Computed values

According to r2SCAN, Lu7As3Se6 in P-31m has a cell volume per atom of 25.5 A^3/atom. At the r2SCAN level, N₄₃Si₂₄Y₁₂ in Cmm2, orthorhombic (remark: the magnetic order is undecided) shows a net magnetic moment μ of 0.01 μB per atom. At the r2SCAN+D4 level, BiLaSe₄ in P4/nmm, tetragonal shows a net magnetic moment μ of 0.00 μB per atom. According to HSE06, O₄Pb₂Zr in P4₂/mbc, tetragonal has a calculated direct gap E_g^dir of 3.41 eV, a calculated E_g (with SOC) of 3.25 eV, a density ρ of 7.36 g/cc and an energy relative to competing phases of 11 meV per atom. According to r2SCAN+rVV10, Te₂V₃ in I4/mmm, tetragonal has a cell volume per atom of 19.8 A^3/atom. At the HSE06 level, Bi₅O₁₂Ru₂ in C2/m, monoclinic shows a calculated bandgap of 1.58 eV. At the r2SCAN level, the (011̄5) face of η-Hf₃N₂ in R3̄m, rhombohedral shows a specific surface energy of 1.81 J m-2. At the HSE06 level, Cs₃CuF₁₂Pb₄ in Immm, orthorhombic shows a calculated bandgap of 3.83 eV. According to r2SCAN, Na2Zn3Sn2S8 in Pc has a formation enthalpy of -0.85 eV/atom. At the r2SCAN level, a neutral Sr vacancy in SrCe2O4 in Cc (Sr-rich) shows an E_f of 1.60 eV. At the r2SCAN level, BiNbO₅ in P2₁/c, monoclinic shows a compression modulus of 110 GPa. According to r2SCAN, H₃NiTh in Cmcm, orthorhombic has a density ρ of 9.38 g/cc, an energy relative to competing phases of 21 meV per atom, an atomization energy per atom of 4.01 eV/atom and a DOS(E_F) of 0.28 per eV per atom. According to LDA, the (0001) face of O3-NaO₂Ti has a specific surface energy of 1.04 J m-2. According to r2SCAN+rVV10, IO₇SeTl in P2₁, monoclinic has a shear modulus of 20 GPa and a Young's modulus of 51 GPa. According to r2SCAN, Sr2CoCrO8 in P-1 has a net magnetic moment μ of 0.08 μB per atom. According to r2SCAN+rVV10, Ac₅NaSe₈ in I4̄, tetragonal has a Wulff shape elongation of 1.08, a flatness of the crystal's equilibrium form of 1, a relative area of the most exposed facet family in the Wulff construction of 23 %, a Wulff-averaged surface energy of 0.78 J m-2, a formation energy of a 5 nm nanoparticle of -2.127 eV/atom and a sphericity of the equilibrium crystal shape of 0.96. At the HSE06 level, perovskite LaN₃W shows a calculated direct gap E_g^dir of 2.22 eV. Experiment gives it a smallest direct gap of 2.2 eV (powder). At the r2SCAN level, IrO₆Os₂ in P4₂/mnm, tetragonal shows a compression modulus of 299 GPa. At the r2SCAN level, InVO4 in I41/amd shows a formation enthalpy of -2.22 eV/atom. According to r2SCAN+rVV10, Rb4Tl2PbHg8CdS16 in F222 has a lowest zone-center optical phonon frequency of 28 cm^-1 and a max. Gamma-point phonon frequency (incl. LO/TO splitting) of 367 cm^-1. At the r2SCAN+rVV10 level, CuHgIS in Pna2₁, orthorhombic shows a formation enthalpy of -0.27 eV/atom. According to r2SCAN, CaInN in P4/nmm, tetragonal has a cell volume per atom of 18.2 A^3/atom. At the r2SCAN level, Ni₂YZr in Pmn2₁, orthorhombic shows a shear modulus of 33 GPa and a Young's modulus of 89 GPa. According to r2SCAN, CuNiPd₄ in P3̄m1, trigonal has a shear modulus of 67 GPa and a Young's modulus of 178 GPa.